Computed values

[MACE-MPA-0 (machine-learned potential)] N2OSi2 (space group Cmc2_1), +1% (100) biaxial strain: volume per atom = 12.4 A^3/atom; vs experiment: unstrained N2OSi2 (Cmc21): volume 11.82 Å³/atom (diffraction)
[DFT-PBEsol] Ge3Si (space group C2/m), -0.8% biaxial strain in the (100) plane: lowest optical phonon frequency at Γ (imaginary shown as negative) = 77.03 cm⁻¹